{"formula": "orthorhombic GeHoV", "sg": "#62", "xc": "GGA-PBE", "unit cell dimension a [Å]": 7.144, "length of lattice vector b [Å]": 3.866, "lattice parameter c [Å]": 8.502}
{"formula": "monoclinic AgF8FeRb4", "sg": "#12", "xc": "GGA-PBEsol", "remark": "not the ground state", "unit cell dimension a [Å]": 14.48, "length of lattice vector b [Å]": 4.233, "lattice parameter c [Å]": 8.798, "density [g/cm3]": 4.257, "mean distance to the closest neighbouring atom [Å]": 2.267, "β (conventional cell) [deg]": 107.9}
{"formula": "monoclinic As3Sb", "sg": "#6", "case": "uniaxially strained by +1.6% along [001]", "xc": "GGA-PBEsol", "unit cell dimension a [Å]": 4.152, "length of lattice vector b [Å]": 3.922, "lattice parameter c [Å]": 5.830, "density [g/cm3]": 6.088, "mean distance to the closest neighbouring atom [Å]": 2.582, "shortest Sb nearest-neighbour distance [Å]": 2.718}
{"formula": "Sr2AsH", "sg": "P4/mmm", "case": "-2% biaxial strain in the (001) plane", "xc": "GGA-PBE", "unit cell dimension a [Å]": 4.994, "lattice parameter c [Å]": 4.133, "density [g/cm3]": 4.046, "mean distance to the closest neighbouring atom [Å]": 2.683, "shortest As nearest-neighbour distance [Å]": 3.241, "first-shell As bond distance (max.) [Å]": 3.241}
{"formula": "LiBiHf2O6", "sg": "I-42m", "case": "at 16 GPa", "xc": "GGA-PBEsol", "unit cell dimension a [Å]": 5.413, "lattice parameter c [Å]": 7.994, "density [g/cm3]": 9.484, "mean distance to the closest neighbouring atom [Å]": 2.081, "shortest Bi nearest-neighbour distance [Å]": 2.379, "first-shell Bi bond distance (max.) [Å]": 2.379}
{"formula": "alpha-cristobalite-like CO2", "experiment": "CO2 (solid, Pa-3): density 1.56 g/cm³ (solid)", "xc": "GGA-PBE", "unit cell dimension a [Å]": 4.069, "lattice parameter c [Å]": 5.642, "density [g/cm3]": 3.129, "mean distance to the closest neighbouring atom [Å]": 1.375, "minimum distance from C to any other atom [Å]": 1.375}
{"formula": "ScGe2SbTe5", "sg": "P3m1", "case": "+1% biaxial strain in the (0001) plane", "xc": "rev-vdW-DF2", "unit cell dimension a [Å]": 4.258, "lattice parameter c [Å]": 16.91, "density [g/cm3]": 5.941, "mean distance to the closest neighbouring atom [Å]": 2.940, "shortest Ge nearest-neighbour distance [Å]": 2.916, "first-shell Ge bond distance (max.) [Å]": 3.116}
{"formula": "quartz-type GaO4P", "experiment": "a = 4.903, c = 11.051 Å (291 K, powder X-ray diffraction), density 3.567 g/cm³ (trigonal)", "xc": "DFT-LDA", "unit cell dimension a [Å]": 4.831, "lattice parameter c [Å]": 10.96, "density [g/cm3]": 3.702, "mean distance to the closest neighbouring atom [Å]": 1.580}
{"formula": "orthorhombic O3PbZr", "sg": "#38", "case": "uniaxially strained by +2% along [010]", "experiment": "O3PbZr (Amm2): a = 4.134, b = 5.89, c = 5.897 Å (diffraction, on the paper's own axes); unstrained O3PbZr (Pbam): density 8.3 g/cm³", "xc": "r²SCAN", "unit cell dimension a [Å]": 4.115, "length of lattice vector b [Å]": 6.013, "lattice parameter c [Å]": 5.982, "density [g/cm3]": 7.773, "mean distance to the closest neighbouring atom [Å]": 2.102, "shortest Pb nearest-neighbour distance [Å]": 2.342}
{"formula": "orthorhombic Al7Co4CuRh2", "sg": "#38", "xc": "GGA-PBEsol", "unit cell dimension a [Å]": 2.872, "length of lattice vector b [Å]": 4.097, "lattice parameter c [Å]": 28.71, "density [g/cm3]": 6.822, "mean distance to the closest neighbouring atom [Å]": 2.466, "shortest Rh nearest-neighbour distance [Å]": 2.502}
{"formula": "Ni3Ag3Sn2", "sg": "P-4m2", "case": "-2% biaxial strain in the (110) plane", "xc": "GGA-PBE", "unit cell dimension a [Å]": 4.366, "lattice parameter c [Å]": 6.677, "density [g/cm3]": 9.633, "mean distance to the closest neighbouring atom [Å]": 2.704, "shortest Ag nearest-neighbour distance [Å]": 2.709, "first-shell Ag bond distance (max.) [Å]": 3.338}
{"formula": "AsScSe2Te", "case": "two-dimensional crystal", "xc": "GGA-PBE", "unit cell dimension a [Å]": 3.940, "mean distance to the closest neighbouring atom [Å]": 2.738, "thickness d from the bottommost to the topmost atom [Å]": 6.439}